DFT results

1. CaNbB2O6 (R-3, no. 148): r²SCAN compression modulus 126 GPa
2. Bi2Sr2O5 (P21/m, no. 11): r²SCAN compression modulus 50 GPa
3. Al2Rh3W (P4/mmm, no. 123): r²SCAN compression modulus 249 GPa
4. In2CaSb2 (P63/mmc, no. 194): r²SCAN+rVV10 compression modulus 44 GPa
5. Ba5Si2N6 (P212121, no. 19): r²SCAN compression modulus 68 GPa
6. BaSi6ON8 (Imm2, no. 44): r²SCAN compression modulus 180 GPa
7. Sc4RuZn3 (P4/mmm): r²SCAN compression modulus 95 GPa
8. Ru2TbP2 (I4/mmm, no. 139): r²SCAN compression modulus 173 GPa
9. CdAg2SiTeSe3 (Cm, no. 8): r²SCAN+rVV10 compression modulus 48 GPa
10. Ga6Mg2Sc (P6/mmm, no. 191): r²SCAN compression modulus 70 GPa
11. Y6Mg23Te (Fm-3m): r²SCAN compression modulus 45 GPa
12. Ga2Gd (P6/mmm, no. 191): r²SCAN compression modulus 80 GPa
13. gamma-FeLiO2: r²SCAN+U compression modulus 140 GPa [experiment: FeLiO2 (disordered rock salt, Fm-3m): bulk modulus 152.8 GPa (300 K, synchrotron powder XRD)]
14. Cs2NiFeC6N6 (Fm-3m, no. 225): r²SCAN compression modulus 65 GPa
15. Re3Pr2Si5 (P4/mnc, no. 128): r²SCAN compression modulus 162 GPa
16. Ga2Pd3Mg (P4/mmm, no. 123): r²SCAN compression modulus 129 GPa
17. AlPd12Y4 (Im-3m, no. 229): r²SCAN compression modulus 138 GPa
18. Pt2PdF9 (C2, no. 5): r²SCAN compression modulus 24 GPa
19. Ni3FeLa2As4 (P-4m2, no. 115): r²SCAN compression modulus 115 GPa
20. PtCaBa (P4/nmm, no. 129): r²SCAN compression modulus 36 GPa
21. MnAl3 (I4/mmm): r²SCAN compression modulus 92 GPa
22. Fe2RbS3 (Cmcm, no. 63): r²SCAN compression modulus 19 GPa
23. AlZn14Ag (Amm2, no. 38): r²SCAN compression modulus 70 GPa
24. Tm3Pt4 (R-3): r²SCAN compression modulus 133 GPa